DFT results

HSE predicts that LiMgGaTeO6 in R3 has a calculated band-gap energy of 4.24 eV. a sum over the Fermi surface (r2SCAN on LDA's structure, without spin-orbit coupling) gives Ta3Au7Cd6 in P4/mmm a ρλ figure of merit along the least favorable axis of 58.4 10⁻¹⁶ Ω m² and a spin polarization P of the electric current (P < 0 for minority spin) of 0.0 %. r²SCAN predicts that NiHfS2 in P2_1/m has a V/N of 16.9 Å3/atom. HSE gives KGeSiH in P3m1 a calculated E_g (direct) of 2.26 eV. r2SCAN+rVV10 predicts that Th2RuSi3 in Imm2 has a ΔE_f of -0.81 eV per atom. r²SCAN gives τ-manganese aluminum in P4/mmm a maximum magnetic moment on an individual atom of 3.16 μ_B, a spontaneous magnetization of 0.00 T, a magnitude of the spin polarisation P at the Fermi energy of 0.0 % and an energy change from FM to the most stable non-FM ordering of -48 meV per magnetic atom. When MnAl (L1_0, P4/mmm) is measured, the saturation magnetisation is 0.704 T (298 K). When MnAl (τ, P4/mmm) is measured, the ordered moment is 1.94 μB (for Mn). r2SCAN+rVV10, calibrated predicts that Cs2SnH2Cl4 in C2/m has a tin-119 chemical isomer shift of 1.38 mm/s. r²SCAN predicts that Na5TiN3 in P-62m has a ΔE_f of -0.15 eV per atom. r2SCAN+rVV10 gives LiTaOCl4 in C2/m a density of 3.96 g/cm3, a formation energy with respect to competing phases of 27 meV per atom and an atomisation energy per atom of 4.65 eV per atom. DD-r2SCANH with spin-orbit coupling gives tellurium(IV) oxide (TeO2) in Pna2_1 an E_g^dir − E_g (DD-r2SCANH) of 0.09 eV. r2SCAN, averaged at 300 K predicts that KLiIn2Sb2 in P3m1 has an average effective mass of holes of 0.30 mₑ. vdW-DF-cx gives delafossite copper indium oxide in R-3m a ΔE_f of -1.19 eV per atom. r2SCAN+rVV10 gives tetragonal bismuth(III) oxychloride in P4/nmm a V/N of 18.6 Å3/atom. As measured, it has a volume of 18.52 Å³/atom (diffraction). r2SCAN+rVV10, averaged at 300 K predicts that CsCrH3 in I4/mcm has an average effective mass of holes of 1.58 mₑ. a calculation of effective masses (r2SCAN on HSE06's structure, without spin-orbit coupling) gives Zr2TiSnO8 in P2 a lowest hole effective mass in any crystal direction of 2.48 mₑ, a largest principal effective mass of holes of 4.65 mₑ, an energy separation between the highest and second-highest valence bands at the VBM k-point of 0.17 eV, a closest approach in energy of the next band to the lowest conduction band in the vicinity of the CBM of 0.46 eV and a smallest separation ΔE_min to the next band for near-edge hole states of 0.09 eV. r2SCAN+rVV10 predicts that Ba4Ti3GeO12 in Amm2 (nonmagnetic calculation) has a ΔE_f of -3.22 eV per atom.